Simulation summary

Formula & Space group & Case & Functional & Remark & Result & experiment \\
\hline
Ge8SSe6Te & #65 & - & r2SCAN meta-GGA & - & density 5.624 g/cm^3; average nearest-neighbor distance 2.784 Å; lattice constant a 7.969 Å; b-axis length 22.58 Å; unit-cell parameter c 3.987 Å; mean Ge-site bond distance (CN = 6) 2.821 Å & - \\
TiAl3-type Ga3Nb & - & - & r2SCAN meta-GGA & doubtful & ρ(300 K) 25.0 μΩ cm & - \\
indium gallium aluminum nitride (InGaAl2N4) & #111 & - & SCAN0 & - & calculated minimum direct energy gap 4.096 eV & - \\
AuAg3CsRbP2 & #8 & - & GGA-PBEsol & without LO-TO splitting & maximum zone-center phonon frequency (no LO-TO splitting) 427 cm⁻¹ & - \\
LaSeBr & #129 & - & HSE06+D3 & without LO-TO splitting & maximum zone-center phonon frequency (no LO-TO splitting) 192 cm⁻¹ & - \\
HgCdSSe & Pmm2 & - & PET-OMAD-S (machine-learned potential) & - & average volume per atom 26.7 Å³ per atom & - \\
NbTi5C6 & P-3m1 & -1.5% uniaxial strain along [0001] & r2SCAN meta-GGA & - & mean strain normal to the load axis 0.316 % & - \\
magnesium zinc oxide (MgZn3O4) & #215 & - & GGA-PBEsol & without LO-TO splitting & maximum zone-center phonon frequency (no LO-TO splitting) 532 cm⁻¹ & - \\
Mn2CoAl intermetallic & #216 & - & PBEsol+DMFT & - & maximum PM-phase persistent d-shell moment 3.168 μ_B; largest instantaneous d-shell moment m_inst 3.422 μ_B & - \\
wurtzite AlAs & #186 & ε_[0001] = -3.6%, uniaxial & PBEsol on HSE06 bands + spin-orbit coupling & doubtful & hole mobility along the stress direction at 300 K 736.2 cm²/(V s); average hole mobility perpendicular to the stress at 300 K 195.1 cm²/(V s) & unstrained AlAs (F-43m): hole mobility 105 cm²/(V s) (300 K) \\
In3AgSb2Te2 & #115 & +3% isotropic strain within the (001) plane & r2SCAN meta-GGA & - & lattice constant a 4.747 Å; unit-cell parameter c 12.57 Å; density 5.574 g/cm^3; average nearest-neighbor distance 2.834 Å; distance from indium to the closest atom in its first coordination shell 2.851 Å; longest In–neighbour distance in the first coordination sphere 2.874 Å & - \\
pyrite-type ZnO2 & - & -0.5% isotropic strain within the (110) plane & QSGW & - & calculated Eg 6.12 eV & ZnO2 (Pa-3): band gap 4.6 eV (nanostructure, optical absorption) \\
cadmium zinc telluride (CdZn2Te3) & #20 & - & Stillinger-Weber (force field) & - & shear modulus (VRH average) 20.58 GPa; VRH Young's modulus 54.32 GPa; Poisson's ratio νH in the Hill approximation 0.320; vL (polycrystal) 3.676 km/s; polycrystalline transverse sound velocity 1.892 km/s; elastic-constant Debye temperature TD 202.7 K & - \\
Ba2NbSnO6 & Fm-3m & - & HSE06 hybrid DFT & - & Poisson's ratio νH in the Hill approximation 0.288; vL (polycrystal) 6.003 km/s; polycrystalline transverse sound velocity 3.277 km/s; elastic-constant Debye temperature TD 442.9 K & - \\
HfMnCu3Zn intermetallic & #160 & - & PBEsol+SOC & not the ground state; doubtful: it includes the strain energy of another functional's geometry & energy relative to the composition-weighted average of HfCu4Zn and HfMn4Zn in their F-43m forms 147.0 meV atom⁻¹ & - \\
Al4As2PSb & I-4 & on the lattice of Ga4As2PSb & r2SCAN meta-GGA & - & frequency of the lowest Γ-point optical mode (negative values denote imaginary frequencies) 100.1 cm⁻¹ & - \\
BaZnO2 & Cmcm & - & GGA-PBEsol & - & enthalpy of formation -2.10 eV per atom & - \\
tetragonal ZrO2 & - & P = 10 GPa & HSE06+BSE & - & refractive index at λ = 589 nm from the Bethe–Salpeter equation 2.347 & ZrO2 (tetragonal, P42/nmc): refractive index 2.05 (film, visible region, approximate) \\
Zr5TiSn2 intermetallic & #139 & - & OFR2 & - & calculated Eg 0.00 eV & - \\
magnesium nickel palladium antimonide (Mg3Ni5PdSb3) & #44 & - & MACE-MPA-0 (machine-learned potential) & - & polycrystalline transverse sound velocity 2.031 km/s; elastic-constant Debye temperature TD 274.5 K & - \\
ZnSrBaTeO6 & #216 & - & mBJ & doubtful & mh* (harmonic average over directions) 1.408 m_e & - \\
TaMnRu2 intermetallic & #123 & - & HSE12s & - & net magnetic moment μ 1.03 Bohr magnetons per atom & - \\
SrScPt2Ga2 & P-3m1 & - & GGA-PBEsol & - & enthalpy of formation -0.96 eV per atom & - \\
Na3TeO3F3 & #146 & - & SevenNet-l3i5 (machine-learned potential) & - & enthalpy of formation -1.97 eV per atom & - \\
CaBiO3 & R3 & - & GGA-PBEsol & - & static dielectric constant κ 18.4 & - \\
scheelite-type MoBaO4 & #88 & - & HSE06 hybrid DFT & - & enthalpy of formation -2.62 eV per atom & formation enthalpy -1507.5 kJ/mol, or -2.604 eV/atom (298 K) \\
barium aluminum tantalum oxide (Ba2AlTaO6) & #225 & - & mTASK & doubtful & mh* (harmonic average over directions) 1.221 m_e & - \\
InBiCl6 & P312 & - & r2SCAN+D3(BJ) & - & average volume per atom 29.4 Å³ per atom & - \\
Cd2Mg2SeTe3 & #42 & - & GGA-PBEsol & - & polycrystalline transverse sound velocity 1.667 km/s; elastic-constant Debye temperature TD 175.9 K & - \\
indium gallium arsenide (In2Ga3As5) & #119 & same cell size and shape as In2Ga3Sb5 & SevenNet-l3i5 (machine-learned potential) & - & frequency of the lowest Γ-point optical mode (negative values denote imaginary frequencies) 44.17 cm⁻¹ & - \\
Sc3CoAu2 intermetallic & #123 & same cell size and shape as Sc3CoPd2 & PBEsol+DMFT & - & maximum PM-phase persistent d-shell moment 0.290 μ_B; largest instantaneous d-shell moment m_inst 1.441 μ_B; quasi-particle mass in units of the bare band mass 1.157 & - \\
In8SnPb intermetallic & #12 & - & r2SCAN+SOC & doubtful: it includes the strain energy of another functional's geometry & enthalpy of formation 0.03 eV per atom & - \\